Simulation summary

Experimentally, Si (Fd-3m) has a volume of 20.02 Å³/atom (300 K, diffraction). GFN1-xTB (tight binding) predicts that 4H-Si has an atomic volume of 22.0 Å³ per atom. PBE predicts that NaLaCu10 (space group P6/mmm) (on the lattice of NaLaPd10) has a calculated VBM–CBM gap of 0.00 eV.